First-principles data

With PBEsol, we obtain for rhombohedral CdSnO₃ (R-3, #148) (at the lattice parameters of MnSnO₃) a mean nearest-neighbour distance of 2.041 Å and an average Cd-site bond length (6 nearest neighbors) of 2.263 Å.

Calculations on tetragonal ScYAl₂O₆ (I-42m, #121) with LDA yield a calculated band gap of 2.98 eV.

With PBE+D3(BJ), we obtain for 4Hb-TaSe₂ (P6₃/mmc, #194) an enthalpy of formation of -0.81 eV per atom.

Calculations on hexagonal MnPtGa with PBE yield a magnetic moment of 1.24 μB per atom. Measurements on it find a saturation moment per atom of 1.05 μB (Ni2In type, powder, magnetometry).

With LDA, we obtain for rhombohedral PbSiSb₂ (R3m, #160) an average volume per atom of 33.4 A^3/atom.

Calculations on hexagonal Zr₃O (P6₃22, #182) ((10-10) plane strained biaxially by +0.5%) with PBEsol yield an average volume per atom of 17.5 A^3/atom. Experiment gives unstrained Zr3O (R-3c) a volume of 17.83 Å³/atom (diffraction).

Calculations on rhombohedral ScGa₃O₆ (R3, #146) with SevenNet-l3i5 (machine-learned potential) (remark: without LO-TO splitting) yield a highest Γ-point phonon frequency of 635 cm^-1.

Calculations on orthorhombic RhNiCuAl₃ (Cmcm, #63) with r2SCAN yield a mean density of states in a window of roughly ±0.4 eV centred on EF of 0.360 states/eV per atom.